{"compound": "gamma-H₂Mg", "system": "uniaxially strained by -0.8% along [010]", "method": "HSE06+BSE", "refractive index at λ = 589 nm from the Bethe–Salpeter equation": 2.195, "expt.": "unstrained H2Mg (alpha, rutile type, P42/mnm): refractive index 1.95 (at 589.3 nm, in the basal plane, optical measurement)"}
{"compound": "GaO₃Y", "space_group": "Pm-3m, cubic", "system": "lattice parameters set to LaGaO₃ values", "method": "HSE06+BSE", "refractive index at λ = 589 nm from the Bethe–Salpeter equation": 2.302}